First-principles data

PET-OMat-S (machine-learned potential) gives trigonal Li$_2$AlGa$_2$As in #156 (+3% biaxial strain parallel to (10$\bar{1}$0)) a strain energy E$_s$ of 8.655 meV per atom and an average in-plane normal stress (+ tensile, − compressive) of 2.480 GPa.
GW (G₀W₀@LDA) gives 1T-SnSe$_2$ a calculated band gap E$_g$ of 0.73 eV. Experimentally, SnSe2 (P-3m1) has a band gap of 1.0 eV (1T layered hexagonal (trigonal), optical absorption).
PET-OMAD-S (machine-learned potential) predicts that C15 CaNi$_2$ (-1.2% biaxial strain parallel to (001)) has a V/N of 14.5 Å3/atom.
PBE gives monoclinic ordered Hg$_{0.125}$Mg$_{0.875}$S$_{0.75}$Se$_{0.25}$ in #8 a V/N of 24.5 Å3/atom.
rev-vdW-DF2 predicts that Mn2PBr in P3m1 (remark: doubtful) has a density of states N(E) averaged over approximately E$_F$ ± 0.2 eV of 0.526 states/eV per atom and a spin polarisation near the Fermi level of -44.11 %.
rSCAN predicts that rock-salt InAs in Fm-3m has a V/N of 22.9 Å3/atom. As measured, InAs (F-43m) has a volume of 27.79 Å³/atom (diffraction).
r2SCAN gives monoclinic SrC$_2$N$_2$Te$_2$ in #15 a Te-site bond distance averaged over the first neighbor shell of 2.007 Å.
PBEsol predicts that Ta2O5 in Pbam (remark: doubtful: it includes the strain energy of another functional's geometry) has a formation energy from the elements of -2.79 eV/atom. Measurements on Ta2O5 (β) find a formation enthalpy of -489 kcal/mol (powder, 298.15 K, combustion bomb calorimetry).
PBEsol gives orthorhombic H$_2$MnFeO$_4$ in #26 (6 GPa) a net spin moment of 0.16 Bohr magnetons per atom.
PBE predicts that Zr2Ti4NbN7 in R-3m (at 3 GPa) has a V/N of 10.4 Å3/atom.
r2SCAN predicts that Hf3ZrC3O in Pmmm has a formation energy from the elements of -1.62 eV/atom.
SCAN gives orthorhombic TaTi$_2$Al$_6$ in #21 a formation energy from the elements of -0.12 eV/atom.